DFT results

r²SCAN run on HfNbAu intermetallic (P4/nmm, No. 129), substitutional tantalum impurity at the hafnium site (TaHf), 1 out of 8 finished: cell parameter a = 3.436 angstrom, c-axis length = 9.468 angstrom, average distance from the dopant site to its 14 nearest neighbors = 3.070 angstrom, relative variation of the volume per atom = -0.742 %
r²SCAN run on barium copper oxide (Ba₂Cu₃O₅) (C2/m, No. 12), substitutional chromium impurity at the copper site (CrCu) (4-fold site), 1 out of 15 finished: cell parameter a = 5.496 angstrom, unit-cell parameter b = 18.42 angstrom, c-axis length = 3.789 angstrom, average distance from the dopant site to its 4 nearest neighbors = 1.897 angstrom, relative variation of the volume per atom = 0.707 %
r²SCAN run on platinum palladium silver boride (PtPdAgB) (R3m, No. 160) finished: cell parameter a = 3.134 angstrom, c-axis length = 20.22 angstrom
r²SCAN run on thallium chromium selenide (TlCr₅Se₈) (C2/m, No. 12) finished: cell parameter a = 18.95 angstrom, unit-cell parameter b = 3.666 angstrom, c-axis length = 9.089 angstrom [expt.: a = 18.699, b = 3.594, c = 8.942 Å (diffraction, on the paper's own axes)]
r²SCAN run on TaNb4CN4 (I4mm) finished: cell parameter a = 3.114 angstrom, c-axis length = 22.40 angstrom, density = 9.490 g/cm³, avg. NN distance rNN = 2.176 angstrom, minimum interatomic distance = 2.098 angstrom
r²SCAN run on calcium platinum nickel nitride (Ca₂PtNiN) (P4/mmm, No. 123), substitutional lead impurity at the platinum site (PbPt), 1 out of 6 finished: cell parameter a = 5.011 angstrom, c-axis length = 3.517 angstrom, average distance from the dopant site to its 8 nearest neighbors = 3.174 angstrom, relative variation of the volume per atom = 2.121 %
r²SCAN run on Ti₄Ni₄Ge₃Si₅ (Pm, No. 6), substitutional platinum impurity at the nickel site (PtNi) (site 1 of 4), 1 out of 8 finished: cell parameter a = 5.824 angstrom, unit-cell parameter b = 3.032 angstrom, c-axis length = 13.19 angstrom, average distance from the dopant site to its 6 nearest neighbors = 2.514 angstrom, relative variation of the volume per atom = 1.597 %
r²SCAN run on AgInSTe (I2₁2₁2₁, No. 24), substitutional lead impurity at the indium site (PbIn), 1 out of 8 finished: cell parameter a = 6.096 angstrom, unit-cell parameter b = 6.321 angstrom, c-axis length = 12.16 angstrom, average distance from the dopant site to its 4 nearest neighbors = 2.859 angstrom, relative variation of the volume per atom = 1.231 %
r²SCAN run on Nb3Ru5B2 (P4/mbm), Cl substituting for B, 1 in 8 finished: cell parameter a = 9.429 angstrom, c-axis length = 3.051 angstrom, average distance from the dopant site to its 6 nearest neighbors = 2.335 angstrom, relative variation of the volume per atom = 2.187 %
r²SCAN run on BiSeO (I4/mmm, No. 139), substitutional arsenic impurity at the selenium site (AsSe), 1 out of 10 finished: cell parameter a = 3.989 angstrom, c-axis length = 15.61 angstrom, mean shortest interatomic distance from the doping site = 2.319 angstrom, relative variation of the volume per atom = 0.158 %
r²SCAN run on Y₂AuZn intermetallic (P4/mmm, No. 123), substitutional palladium impurity at the gold site (PdAu), 1 out of 8 finished: cell parameter a = 3.588 angstrom, c-axis length = 7.045 angstrom, average distance from the dopant site to its 8 nearest neighbors = 3.066 angstrom, relative variation of the volume per atom = -0.431 %
r²SCAN run on Zn₃S₂Se (P31m, No. 157), substitutional antimony impurity at the zinc site (SbZn) (next to 4 S), 5.56% Sb substitution finished: cell parameter a = 6.736 angstrom, c-axis length = 6.474 angstrom, average distance from the dopant site to its 4 nearest neighbors = 2.746 angstrom, relative variation of the volume per atom = 2.898 %
r²SCAN run on titanium niobium silicide (TiNb₂Si₆) (C222, No. 21), substitutional aluminum impurity at the silicon site (AlSi) (next to 4 Nb, 9 Si and 1 Ti), 1 out of 24 finished: cell parameter a = 4.766 angstrom, unit-cell parameter b = 8.292 angstrom, c-axis length = 6.588 angstrom, average distance from the dopant site to its 14 nearest neighbors = 2.853 angstrom, relative variation of the volume per atom = 0.597 %
HSE run on Rb2SbF5 (Cmcm) finished: cell parameter a = 6.491 angstrom, unit-cell parameter b = 14.50 angstrom, c-axis length = 6.829 angstrom
r²SCAN run on Ba2AlTe4 (P21/m), I substituting for Te (site 1 of 3), 1 in 16 finished: cell parameter a = 8.081 angstrom, unit-cell parameter b = 7.012 angstrom, c-axis length = 9.839 angstrom, mean shortest interatomic distance from the doping site = 2.750 angstrom, relative variation of the volume per atom = 1.506 %
r²SCAN run on Zn₃SbI₃ (Pm, No. 6), substitutional arsenic impurity at the antimony site (AsSb), 1 out of 4 finished: cell parameter a = 7.158 angstrom, unit-cell parameter b = 4.354 angstrom, c-axis length = 7.521 angstrom, average distance from the dopant site to its 4 nearest neighbors = 2.386 angstrom, relative variation of the volume per atom = -2.366 %
r²SCAN run on MoSi2-type Au₂Al, substitutional germanium impurity at the aluminum site (GeAl), 1 out of 16 finished: cell parameter a = 3.359 angstrom, c-axis length = 8.773 angstrom, average distance from the dopant site to its 14 nearest neighbors = 2.997 angstrom, relative variation of the volume per atom = 0.719 %
r²SCAN run on MgLa2Pd3As4 (C222), Cu substituting for Pd (4-fold site), 1 in 9 finished: cell parameter a = 6.224 angstrom, unit-cell parameter b = 6.239 angstrom, c-axis length = 10.47 angstrom, average distance from the dopant site to its 4 nearest neighbors = 2.573 angstrom, relative variation of the volume per atom = -0.018 %
r²SCAN run on iridium boride (IrB₃) (P6₃/mmc, No. 194) finished: cell parameter a = 2.929 angstrom, c-axis length = 9.184 angstrom, density = 10.93 g/cm³, avg. NN distance rNN = 1.826 angstrom, minimum interatomic distance = 1.587 angstrom
r2SCAN+D3(BJ) run on InSiTe3 (P-31m), Mg substituting for In, 16.7% Mg finished: cell parameter a = 7.044 angstrom, c-axis length = 7.198 angstrom, average distance from the dopant site to its 6 nearest neighbors = 2.985 angstrom, relative variation of the volume per atom = -1.115 %
r²SCAN run on Mg₈Ga intermetallic (I4/mmm, No. 139), substitutional tin impurity at the gallium site (SnGa), 1 out of 8 finished: cell parameter a = 9.407 angstrom, c-axis length = 4.406 angstrom, average distance from the dopant site to its 12 nearest neighbors = 3.136 angstrom, relative variation of the volume per atom = 0.593 %
r²SCAN run on Ba₄N₂HBr (R3̄m, No. 166) finished: cell parameter a = 4.076 angstrom, c-axis length = 44.45 angstrom, density = 5.127 g/cm³, avg. NN distance rNN = 2.895 angstrom, minimum interatomic distance = 2.776 angstrom
r²SCAN run on barium iridium oxide (Ba₂IrO₄) (I4/mmm, No. 139), substitutional bromine impurity at the oxygen site (BrO) (next to 1 Ir), 1 out of 20 finished: cell parameter a = 4.051 angstrom, c-axis length = 13.67 angstrom, mean shortest interatomic distance from the doping site = 2.514 angstrom, relative variation of the volume per atom = 4.506 %
GGA-PBEsol run on InGa₆AsSb₆ (Cm, No. 8) finished: cell parameter a = 7.486 angstrom, unit-cell parameter b = 4.322 angstrom, c-axis length = 24.82 angstrom